crystal  symmetry  case  method  remark  result  observed
tetragonal ordered In0.2Al0.8As0.8Sb0.2  I-4m2  +1.6% biaxial strain in the (001) plane  PBEsol  -  calculated direct band gap 0.813 eV  -
tetragonal calcium orthostannate  I4/mmm  -  GW (G0W0@r²SCAN)  -  calculated direct band gap 5.540 eV  Ca2SnO4 (Pbam): band gap 5.05 eV
tetragonal lead metastannate  I4/mcm  -  LAK  -  calculated direct band gap 3.078 eV  PbSnO3 (Fd-3m): band gap 2.8 eV (powder, UV-vis diffuse reflectance)
Sr3Sb2O8  R-3m  -1% biaxial strain in the (0001) plane  HSE06  -  calculated direct band gap 4.471 eV  -
In2Al6AsPSb6  Cm  -3% biaxial strain in the (001) plane  HSE06  -  calculated direct band gap 0.641 eV; energy relative to the unstrained structure 20.74 meV per atom; average in-plane normal stress (+ tensile, − compressive) -4.068 GPa  -
monoclinic ordered GeTe0.5S1.5  C2  +1% uniaxial strain along [010]  HSE06  -  calculated direct band gap 2.803 eV; median energy of optical excitations 6.152 eV  -
tetragonal YNbSe4  I4_1/a  at 2 GPa  HSE12s  -  calculated direct band gap 1.063 eV  -
rhombohedral InB2Al4N7  R3m  -  HSE06  -  calculated direct band gap 2.228 eV  -
GeI3  R-3  +1.5% biaxial strain in the (10-10) plane  GW (G0W0@r²SCAN)  -  calculated direct band gap 4.090 eV  -
ScAlBr6  Fm-3m  on the lattice of ScGaBr6  DD-r²SCANH  -  calculated direct band gap 3.318 eV  -
trigonal ordered Cd0.5Zn0.5S  P3m1  -  HSE06@PBE  -  calculated direct band gap 2.313 eV  -
tetragonal Ga5H9  I4mm  at 1 GPa  TASK  -  calculated direct band gap 3.187 eV  -
rhombohedral Nb2Os3Sn2  R3m  -3% uniaxial strain along [0001]  rSCAN  doubtful: the gap is so narrow that the bands may be crossed or inverted  calculated direct band gap 0.913 eV  -
rhombohedral MgSc2SiO6  R-3  -  HSE06  -  calculated direct band gap 6.564 eV; directional harmonic mean hole mass ⟨1/mh*⟩⁻¹ 1.067 mₑ  -
monoclinic Ca5O4Se  C2/m  -  evGW0@r²SCAN  -  calculated direct band gap 3.661 eV  -
orthorhombic Ga2HfO5  Cmcm  -  r2SCAN  -  calculated direct band gap 4.173 eV  -